Simulation summary

formula  space group  system  functional  remark  result  observed
CsCl-type NiAl (110) surface  -  10.2 Å thick layer  PBE  -  average nearest-neighbor distance 2.468 Å; film thickness t from the outermost nuclear positions 8.347 Å; minimum nearest-neighbour distance 2.422 Å  -
γ-InSe  R3m  2D sheet, number of layers: 2  optB88-vdW  -  hole effective mass (harmonic mean over directions) 2.338 m₀  -
Ta<sub>3</sub>Mo<sub>3</sub>N<sub>4</sub>  P4mm  -  AM05+U  -  density of states N(E) averaged over approximately E<sub>F</sub> ± 0.4 eV 0.312 states/eV per atom  -
GaCCl  P-3m1  neutral Cl-on-C antisite, 24-atom cell  rev-vdW-DF2  -  density of states N(E) averaged over approximately E<sub>F</sub> ± 0.4 eV 0.106 states/eV per atom  -
MgZnO<sub>2</sub>  R-3m  Al replacing Zn, 1 out of 7  PBEsol  -  substitution energy -1.4 eV  -
Ge<sub>2</sub>SeTe (010) surface  Cm  10.1 Å thick layer  r2SCAN  -  ionisation energy 5.0 eV  -
ZrTiN  Pmn2<sub>1</sub>  -  PBEsol  doubtful: it includes the strain energy of another functional's geometry  enthalpy of formation -1.5 eV atom⁻¹  -
Cu (111) surface  -  10.3 Å thick layer  LDA  doubtful: it includes the strain energy of another functional's geometry  specific surface energy 1.8 J/m^2  Cu (Fm-3m): mean surface energy 1.73 J/m² (at high temperature, in vacuum or inert gas, zero creep)
NiCu  -  (11-20) slab, roughly 7 Å in thickness, a {110} face of the cubic parent, outermost copper substituted with ruthenium  LDA  -  density of states N(E) averaged over approximately E<sub>F</sub> ± 0.2 eV 1.446 states/eV per atom; electron spin polarization in an energy window around E<sub>F</sub> -34.92 %; maximum local spin moment 1.322 μ_B  -
KNaI<sub>2</sub> (11-20) surface  R-3m  7.1 Å thick layer  PW91  -  ionisation energy 4.9 eV  -
α-GeSe  -  -  HSE06@PBE  -  theoretical minimum direct band gap 1.490 eV  smallest direct gap 1.15 eV (single crystal, room-temperature absorption)
Al<sub>6</sub>C<sub>3</sub>N<sub>2</sub>  R-3m  neutral N vacancy defect, relative to the pure elements, supercell of 33 atoms  LDA  doubtful: it includes the strain energy of another functional's geometry  defect formation energy 4.9 eV  -
LaVN<sub>2</sub>F<sub>2</sub> (110) surface  Imma  10.7 Å thick layer  PBE  -  ionisation energy 5.4 eV  -
CuZnS2  Pmc21  -  PW91  -  theoretical band-gap energy 0.0 eV  -
Be3ZnO4  Amm2  -  PBEsol  -  cell length a 2.781 Å; b lattice parameter 6.724 Å; cell parameter along the c axis 7.198 Å; calculated density 3.859 g cm⁻³; average nearest-neighbor distance 1.660 Å; minimum nearest-neighbour distance 1.587 Å  -
MoNi<sub>4</sub> (110) surface  I4/m  4.1 Å thick layer  LDA  -  theoretical band-gap energy 0.0 eV  bulk MoNi4 (I4/m): band gap 0 eV (metallic, no gap)
MgZn<sub>2</sub>S<sub>3</sub> (11-20) surface  R3m  7.7 Å thick layer  PBE  doubtful: it includes the strain energy of another functional's geometry  specific surface energy 0.4 J/m^2  -
wurtzite HgTe (10-10) surface  P6<sub>3</sub>mc  16.0 Å thick layer  PBE  -  EA 4.7 eV  HgTe (F-43m): electron affinity 5.5 eV
Cd<sub>3</sub>HgZnTe<sub>5</sub> (010) surface  Cm  9.1 Å thick layer  PBE  -  EA 3.7 eV  -
Pb<sub>2</sub>CdS<sub>2</sub>Se  P3m1  neutral Se-on-S antisite defect (next to 3 Cd and 3 Pb), relative to the pure elements, supercell of 24 atoms  PBE  -  defect formation energy 0.0 eV  -
stishovite (SiO<sub>2</sub>)  P4<sub>2</sub>/mnm  neutral Si vacancy defect, simulation box of 24 atoms  BLYP  doubtful: the moment doesn't fit the electron count, so bands are partly filled on this k-mesh  net magnetic moment of the simulation cell (spin only) 3.518 μ_B; maximum local spin moment 0.507 μ_B  -
RuO2  P42/mnm  (001) surface, 7.7 Å film  PBE  -  density of states N(E) averaged over approximately E<sub>F</sub> ± 0.2 eV 0.491 states/eV per atom  -
Sb<sub>4</sub>Ga<sub>2</sub>Se<sub>6</sub>Te<sub>3</sub>  Cm  2D sheet, number of layers: 2  PBE+D3(BJ)  -  energy of cleavage 0.5 J/m^2  -
MoSSe  -  sheet  SCAN  -  EA 4.2 eV  -
MgCdS<sub>2</sub> (11-20) surface  P3m1  6.1 Å thick layer  HSE06@PBE  -  EA 3.3 eV  -
α-Ta<sub>2</sub>C (10-10) surface  -  8.0 Å thick layer  PBEsol  -  E<sub>vac</sub> − E<sub>F</sub> 3.8 eV  -
Fe<sub>2</sub>Co<sub>3</sub>Al  P4/mmm  -  PET-OMat-S (machine-learned potential)  -  atomic volume 12 Å³/atom  -
Al6P3SbAs2  Pm  -  PBE  -  atomic volume 23 Å³/atom  -
α-cristobalite GeO<sub>2</sub>  -  -  LDA  -  theoretical minimum direct band gap 3.633 eV  GeO2 (rutile, P42/mnm): band gap 4.68 eV
HfNbN<sub>2</sub>  P3m1  neutral N vacancy defect, relative to the pure elements, supercell of 36 atoms  LDA  doubtful: it includes the strain energy of another functional's geometry  defect formation energy 4.2 eV  -
CdSb (001) surface  Pbca  13.1 Å thick layer  LDA  -  ionisation energy 4.6 eV  -
Pt2Al3  P-3m1  neutral Al vacancy (6-fold site), 30-atom cell  r2SCAN  -  average nearest-neighbor outward relaxation at the defect site -0.036 Å; maximum host-atom displacement Δr<sub>max</sub> 0.043 Å  -